Calculated properties

1. V₂TiLiO₆ (space group No. 8): PBE maximum local spin moment 1.664 μB
2. GdAg6In6 (space group C2/m): PBE+U maximum local spin moment 6.990 μB
3. Cr₂CuScS₄ (space group No. 123), at 2.5 GPa: LDA maximum local spin moment 0.001 μB
4. NiCsBF₆ (space group No. 74): PBE+U maximum local spin moment 1.840 μB
5. NiCdO₂ (space group No. 166), +2.4% biaxial strain in the (0001) plane, other dimensions held: PBE maximum local spin moment 1.514 μB, E(ε) − E(0) 12.52 meV per atom, mean in-plane stress σ∥ (positive = tensile) 7.275 GPa
6. FeRuBi₂O₆ (space group No. 146): PBEsol maximum local spin moment 3.599 μB
7. TiY₃O₆ (space group No. 189), +2% biaxial strain in the (0001) plane: HSE03 maximum local spin moment 0.715 μB
8. Hf3Nb2Cr3N8 (space group Pm): HSEsol maximum local spin moment 2.328 μB
9. Cr₄MgO₈ (space group No. 216), spins alternating (001) planes: PBEsol maximum local spin moment 2.543 μB
10. Cu₁₁LaEuMg (space group No. 26): PBE+U maximum local spin moment 6.700 μB
11. Rb3PdFeO4 (space group Cmcm): r2SCAN maximum local spin moment 2.830 μB
12. AlCoLa₂O₆ (space group No. 123): PBEsol (remark: doubtful) maximum local spin moment 1.073 μB
13. SrFe5P3 (space group Cmcm): PBE maximum local spin moment 2.360 μB
14. CrPS₄, nanosheet, +1% biaxial strain in its plane: PBEsol maximum local spin moment 2.619 μB, E(ε) − E(0) 1.097 meV per atom, average in-plane stress σ2D (+ tensile, − compressive) 0.700 N/m
15. FeBaLiF₆ (space group No. 163): PBE+U maximum local spin moment 4.420 μB
16. Fe₄Mn₃SrO₁₂ (space group No. 71): r2SCAN maximum local spin moment 3.960 μB
17. NbHf₂VO₈ (space group No. 35): r2SCAN maximum local spin moment 1.813 μB
18. VO₂ (space group No. 139): PBEsol (remark: doubtful) maximum local spin moment 0.708 μB
19. Co₃Te₄ (space group No. 227): PBEsol maximum local spin moment 0.001 μB
20. Ti₃FeKO₈ (space group No. 8): r2SCAN maximum local spin moment 4.100 μB
21. FeAl₃La₄O₁₂ (space group No. 229): LDA maximum local spin moment 4.058 μB
22. CrLiPO₄ (space group No. 82): PBE maximum local spin moment 3.974 μB
23. SnCuGd (space group No. 186), +1% uniaxial strain along [1-100]: PBEsol maximum local spin moment 7.173 μB; vs expt.: unstrained SnCuGd (P63mc): ordered moment 6 μB (polycrystal, for Gd, 4 K, neutron powder diffraction)
24. Cd2CrO4 (space group Fmmm): PBEsol (remark: not the ground state) maximum local spin moment 1.456 μB
25. Mn₃MgLi₂O₈ (space group No. 166), -2.4% biaxial strain in the (0001) plane: PBEsol maximum local spin moment 2.697 μB; vs expt.: unstrained Mn3MgLi2O8 (cation-ordered cubic spinel, P4332): ordered moment 3 μB (powder, for Mn, 1.8 K, SQUID magnetisation isotherm up to 7 T)
26. ZnMnOS (space group No. 156), -1.5% uniaxial strain along [0001]: TASK maximum local spin moment 4.529 μB
27. Nb₂CoO₆ (space group No. 136): rSCAN maximum local spin moment 2.654 μB
28. La2FeAlO6 (space group P4/mmm): PBE (remark: doubtful) maximum local spin moment 2.198 μB
29. ZnMnTe₃O₈ (space group No. 5): r2SCAN maximum local spin moment 4.530 μB
30. V₃SrBaO₉ (space group No. 9): r2SCAN maximum local spin moment 1.000 μB
31. CrCuO₂ (space group No. 12): mBJ maximum local spin moment 2.716 μB; vs expt.: CrCuO2 (R-3m): ordered moment 2.8 μB (for Cr, give or take 0.2, the largest moment of an elliptical helix, at 5 K, by neutron diffraction, on a single crystal)
32. CrS₂BiO₈ (space group No. 39): PBE+U maximum local spin moment 1.290 μB